{"compound": "ordered W0.5Mo0.5S2", "space_group": "P-3m1", "method": "DFT-PBE", "remark": "doubtful: it includes the strain energy of another functional's geometry", "formation energy [eV per atom]": -0.87}
{"compound": "L11 CoPt", "space_group": "R-3m", "method": "DFT-r2SCAN", "remark": "doubtful: it includes the strain energy of another functional's geometry", "formation energy [eV per atom]": -0.06, "experimental value": "CoPt (P4/mmm): formation enthalpy = -25 kJ/mol (thermochemical compilation)"}
{"compound": "T2-W5B2Si", "method": "DFT-r2SCAN", "remark": "doubtful: it includes the strain energy of another functional's geometry", "formation energy [eV per atom]": -0.27}
{"compound": "VMoCSi", "space_group": "P3m1", "method": "DFT-PBEsol", "formation energy [eV per atom]": -0.25}
{"compound": "CaMn2F8", "space_group": "I422", "method": "PBE+U", "formation energy [eV per atom]": -3.13}
{"compound": "B2 NbRu", "space_group": "Pm-3m", "method": "vdW-DF-cx", "formation energy [eV per atom]": -0.12}
{"compound": "Pb8S6SeTe", "space_group": "R-3m", "method": "RPBE", "remark": "doubtful: it includes the strain energy of another functional's geometry", "formation energy [eV per atom]": -0.50}
{"compound": "Ni2AuSn", "space_group": "P42/mmc", "method": "DFT-PBE", "formation energy [eV per atom]": -0.05}
{"compound": "Ag3Zn3Sn2", "space_group": "Pm", "method": "DFT-PBEsol", "formation energy [eV per atom]": 0.02}
{"compound": "Ge3S2Se", "space_group": "P-3m1", "method": "LAK", "remark": "doubtful: it includes the strain energy of another functional's geometry", "formation energy [eV per atom]": -0.02}
{"compound": "In6As5Sb", "space_group": "Cm", "method": "DFT-PBE", "remark": "doubtful: it includes the strain energy of another functional's geometry", "formation energy [eV per atom]": -0.20}
{"compound": "NbVSi2", "space_group": "Immm", "method": "DFT-r2SCAN", "remark": "doubtful: it includes the strain energy of another functional's geometry", "formation energy [eV per atom]": -0.29}
{"compound": "Ga2Al2NAs3", "space_group": "Cm", "method": "DFT-PBE", "formation energy [eV per atom]": -0.32}
{"compound": "iron(II) tantalate", "space_group": "P4_2/mnm", "system": "ferromagnetic", "method": "DFT-r2SCAN", "formation energy [eV per atom]": -2.76}
{"compound": "IrCo2Si6", "space_group": "P-3m1", "method": "SevenNet-0 (machine-learned potential)", "formation energy [eV per atom]": -0.47}
{"compound": "Cu5FeSe6", "space_group": "P3m1", "method": "DFT-PBEsol", "formation energy [eV per atom]": -0.08}